## Cu6InO8Cl (space group Fm-3m, #225)
r2SCAN results
ρ: 5.81 g/cm^3
cohesive energy: 4.08 eV per atom
total DOS at the Fermi energy: 0.23 per eV per atom

## Rb2AgSbCl6 (space group Fm-3m)
HSEsol results
magnetic moment: 0.00 μB/atom

## K2LiNbF6 (space group I4/mmm, #139)
r2SCAN results
maximum local magnetic moment: 0.98 μ_B
μ_0M: 0.00 T
min(E_non-FM) − E_FM: -1 meV per magnetic atom

## Li2CuMn3O8 (space group C2/m, #12)
PBE results
maximum local magnetic moment: 2.41 μ_B
μ_0M: 0.00 T
min(E_non-FM) − E_FM: -4 meV per magnetic atom

## H2Si2CO3 (space group P2_1, #4)
HSE06 results
magnetic moment: 0.00 μB/atom

## ScAl2 (space group Cmcm, #63)
a learned potential, on a structure that the potential relaxed and DFT didn't results
V_MLIP (MLIP-relaxed geometry, not DFT-relaxed): 18.37 Å³/atom
E_f (MLIP energy and geometry, not DFT-relaxed): -0.333 eV per atom
energy relative to competing phases from a machine-learning potential, on a geometry optimized with the potential but not with DFT: 163 meV/atom
experiment: ScAl2 (Fd-3m): formation enthalpy -141.6 kJ/mol (reaction calorimetry)

## Ba3Sc4O9 (space group R-3m, #166)
r2SCAN results
modulus of rigidity: 67.9 GPa
elastic modulus: 174 GPa

## LaAgHgAs2 (space group P3m1, #156)
r2SCAN+rVV10 results
calculated E_gap: 0.15 eV

## U7Pb2B10 (space group P-3m1, #164)
PBE results
magnetic moment: 0.10 μB/atom

## NiHPO4·4H2O (space group P1, #1)
r2SCAN+U+rVV10 results
ρ: 2.78 g/cm^3

## Tl2NbVCl6 (space group P-3m1, #164)
r2SCAN+rVV10 results
E_f: -1.41 eV per atom

## RbVF3 (space group P6_3/mmc, #194)
PBE results
maximum local magnetic moment: 2.00 μ_B
μ_0M: 0.00 T
min(E_non-FM) − E_FM: -229.7 meV per magnetic atom

## Sr7Ti2O11 (space group I4/mmm, #139)
r2SCAN results
magnetic moment: 0.00 μB/atom

## Ra3AsI3 (space group C2, #5)
r2SCAN+rVV10 results
calculated minimum vertical gap between the valence and conduction bands: 1.71 eV

## layered LiRhO2 (space group R-3m, #166)
r2SCAN results
ρ: 6.27 g/cm^3
E_hull (compound itself excluded from the hull): -15 meV/atom
cohesive energy: 4.60 eV per atom

## LaYPt2In (space group P42/mnm)
r2SCAN results
ρ: 10.42 g/cm^3
cohesive energy: 5.53 eV per atom
total DOS at the Fermi energy: 0.66 per eV per atom

## Na2ZrS3 (space group Imm2, #44)
r2SCAN results
magnetic moment: 0.00 μB/atom

## PbMnO(BO3) (space group Pnma, #62)
PBEsol results
ρ: 6.62 g/cm^3

## Cd2P3I (space group C2/c, #15)
r2SCAN results
ρ: 5.07 g/cm^3
E_hull (compound itself excluded from the hull): 4 meV/atom
cohesive energy: 2.59 eV per atom

## TlVWCl6 (space group P3m1, #156)
r2SCAN+U results
E_f: -1.24 eV per atom

## WCoB (space group Pnma, #62)
r2SCAN results
E_f: -0.37 eV per atom

## uranium nitride bromide (space group P4/nmm, #129)
HSE06+D3 results
mean atomic volume: 18.7 Å³/atom
experiment: volume 20.61 Å³/atom (diffraction)

## HgMo3Te3 (space group P63/m)
r2SCAN results
E_f: -0.21 eV per atom

## La3FeSb6 (space group Cmme, #67)
r2SCAN results
mean atomic volume: 29.4 Å³/atom